Computed values

Crystal	Space group	Case	Method	Remark	Result	expt.
GePdPtSi	Pm	-	BLYP	-	electronic density of states near the Fermi level (within about 0.2 eV) 0.301 states/eV per atom	-
KH2PO3S	Cm	+3% biaxial strain in the (001) plane	PBEsol	-	V/N 15 Å3/atom	unstrained KH2PO3S (Cm): volume 14.40 Å³/atom (293 K, diffraction)
In2La2OY2	I4/mmm	-	HSEsol	doubtful: the average over energy may be far from the value at the Fermi level itself, and can even change the other way	electronic density of states near the Fermi level (within about 0.2 eV) 0.379 states/eV per atom	-
B2BaGa2Se7	R32	-	SCAN0	-	theoretical energy gap 3.0 eV	-
Mo3NbTa2	I4/mmm	under biaxial strain of -0.75% in the (001) plane	mTASK	-	electronic density of states near the Fermi level (within about 0.4 eV) 0.660 states/eV per atom	-
CoAlCl6	C2/c	-	rev-vdW-DF2	-	formation enthalpy -1.3 eV atom⁻¹	-
La4SSe2W	Fmmm	-	r²SCAN	-	ρ_calc 6.871 g cm⁻³; average nearest-neighbour interatomic distance 2.969 Å; a 8.307 Å; unit-cell parameter b 11.99 Å; length of lattice vector c 18.05 Å; average W-site bond length (6 nearest neighbors) 2.968 Å	-
cubic Laves phase Co2Ta	-	-	r²SCAN+rVV10	-	theoretical energy gap 0.0 eV	-
AsRbS3	Immm	-	PBEsol	-	average electron effective mass 0.71 m_e	-
In2Pb2Po2S3	P-3m1	-	HSE06	doubtful: it includes the strain energy of another functional's geometry	formation enthalpy -0.4 eV atom⁻¹	-
FeMn4N2Si2V	I422	-	PBEsol+DMFT	-	highest long-lived on-site d-electron moment in the paramagnetic (PM) phase 1.043 μ_B; instantaneous d-shell moment (maximum over sites) 2.193 μ_B; ratio of the quasiparticle effective mass to the band mass 2.217	-
AsBrTe	P21/m	-	r²SCAN+D3(BJ)	-	hole effective mass (harmonic mean over directions) 1.097 m_e; G_H 11.32 GPa; modulus of elasticity (Hill average) 29.13 GPa; energy difference ΔE with respect to the C2/m phase 3.35 meV/atom; ν (Hill average) 0.287	-
HgSe	P63/mmc	-	LDA	-	V/N 27 Å3/atom	HgSe (F-43m): volume 28.07 Å³/atom (diffraction)
AlCo2GaPd2Ti2	P-4m2	-	PET-OMat-S (machine-learned potential)	-	G_H 32.39 GPa; modulus of elasticity (Hill average) 90.64 GPa; elastic stiffness constant C11 226.6 GPa; elastic stiffness constant C12 73.98 GPa; elastic stiffness constant C13 146.5 GPa; elastic stiffness constant C33 159.5 GPa	-
CrPt4AuP	P4/mmm	on the lattice of CrPt4CoP	PBEsol+DMFT	-	highest long-lived on-site d-electron moment in the paramagnetic (PM) phase 3.950 μ_B; instantaneous d-shell moment (maximum over sites) 4.096 μ_B	-
Ag3C4CuN4S4	P1	-	PBEsol	-	V/N 17 Å3/atom	-
MnNi7	P4/mmm	-	MACE-MPA-0 (machine-learned potential)	-	θ_D from the mean sound velocity 494.3 K	-
Al3In2NP4	R3m	constrained to the Ga2Al3NP4 lattice	r²SCAN	-	theoretical energy gap 0.3 eV	-
La2CAt2	P-3m1	-	HSE06+D3(BJ)	-	theoretical energy gap 1.0 eV	-
AsFe2I	R3m	at 6 gigapascals	rev-vdW-DF2	-	V/N 18 Å3/atom	-
Mg4PtRh	Cmmm	-	r²SCAN	-	formation enthalpy -0.6 eV atom⁻¹	-
MoWTl2O8	Immm	-	PET-OMat-S (machine-learned potential)	-	V/N 14 Å3/atom	-
C2N2	Pbca	at 1 gigapascals	r²SCAN+D3(BJ)	-	average electron effective mass 1.80 m_e	-
FeNi9Zr2	P4/mmm	-	SOGGA	-	electronic density of states near the Fermi level (within about 0.4 eV) 0.543 states/eV per atom; spin polarization near the Fermi level -24.59 %; maximum atom-resolved spin moment 3.044 μ_B	-